Calculations on YBi3S4Se2 (Pm) with HSE06+D3(BJ) yield a computed band gap of 1.6 eV.
Calculations on Cu2SnS3 (dicopper tin trisulfide) (Imm2, no. 44) (-1% biaxial strain in the (001) plane) with PBEsol yield a mean atomic volume of 19 Å3/atom. Experiment gives unstrained Cu2SnS3 (Cc) a volume of 20.11 Å³/atom (diffraction).
Calculations on TaNi3 intermetallic (P63/mmc, no. 194) with r2SCAN yield a unit cell dimension a of 5.089 Å, a lattice parameter c of 4.273 Å, a mass density of 12.37 g/cm³ and a nearest-neighbor distance averaged over all atoms of 2.500 Å.
Calculations on AgPS (Pnma) (at 1.5 GPa) with r2SCAN yield a computed band gap of 0.3 eV.
With r2SCAN, we obtain for GeSiC2 (R3m, no. 160) (at 5 GPa) a unit cell dimension a of 3.127 Å, a lattice parameter c of 16.04 Å, a mass density of 4.577 g/cm³, a nearest-neighbor distance averaged over all atoms of 1.761 Å, a d_min(Ge–first shell) of 1.952 Å and a largest Ge–ligand distance in the first coordination shell of 1.952 Å.
With r2SCAN, we obtain for YTiS (P4/nmm) a mean atomic volume of 21 Å3/atom.
With HSE06, we obtain for Ba2Sb2O5 (P21/c) (remark: doubtful) a directional harmonic mean hole mass ⟨1/mh*⟩⁻¹ of 1.405 m₀.
With r2SCAN, we obtain for tin silicide (Sn3Si2) (Imm2, no. 44) a mean atomic volume of 29 Å3/atom.